Simulation summary

Formula & Symmetry & System & experiment & Functional & Computed smallest direct gap [eV] \\
\hline
1T-HfSe2 & P-3m1 & +3% biaxial strain in the (0001) plane, other dimensions held & unstrained HfSe2 (1T, P-3m1): smallest direct gap = 2.02 eV (reflectivity) & HSEsol & 1.961 \\
monoclinic SnSi2O6 & C2 & +1.6% biaxial strain parallel to (001), zero out-of-plane strain & - & PBEsol & 3.479 \\
MoSe2 & - & sheet, uniaxially strained in-plane by +2.4%, normal to a shortest lattice vector & - & HSE06@PBE & 1.798 \\
rhombohedral ordered Sc0.5In0.5N & R-3m & +3% [0001] uniaxial strain, lateral dimensions fixed & - & HSEsol+SOC & 2.986 \\
elpasolite Cs2NaBiF6 & - & - & - & HSE06 & 6.688 \\
tetragonal LaCuOSe & P4/nmm & - & band gap = 2.8 eV (powder, diffuse reflectance absorption edge) & PBEsol & 1.403 \\
monoclinic Ba2LaAg5S6 & C2/m & - & - & HSE06@PBE & 2.607 \\
orthorhombic CaCO3 & Pnma & (001) plane strained biaxially by -0.8% & - & PBEsol & 4.711 \\